Calculated properties

HfO2 (space group Pca21) by r²SCAN (remark: doubtful: it includes the strain energy of another functional's geometry) => formation enthalpy -3.91 eV atom⁻¹ [measured: HfO2 (monoclinic, P21/c): formation enthalpy = -1144.7 kJ/mol (298 K)]
LiGaS2 (space group P21), +3.6% uniaxial strain along [100] by GGA-PBEsol => calculated E_g (direct) 2.217 eV [measured: unstrained LiGaS2 (orthorhombic Pna21): band gap = 4.15 eV (single crystal, optical absorption)]
ordered Sc0.75Al0.25N (space group R-3m) by SevenNet-0 (machine-learned potential) => C44 106.1 GPa, Voigt-Reuss-Hill Poisson ratio ν_VRH 0.292, speed of sound (longitudinal, polycrystalline) 9.255 km/s, polycrystalline transverse sound velocity 5.013 km/s, elastic Debye temperature θ_D 756.9 K
ordered Ba0.5Ca0.5FCl (space group R-3m) by GGA-PBEsol => volume 23.0 A^3/atom
Ge2In2S5, isolated sheet by r²SCAN => mean 2D Young's modulus 62.16 N/m
Ag4GeS2Se2 (space group P-421m) by SevenNet-0 (machine-learned potential) => volume 23.2 A^3/atom
BN2Sc (space group Pmm2) by LDA (remark: doubtful: the gap is so narrow that the bands may be inverted) => conduction-band effective mass 0.52 mₑ
ordered AlTe0.25Se0.5S0.25 (space group P3m1) by PBE+D3 => conduction-band effective mass 0.47 mₑ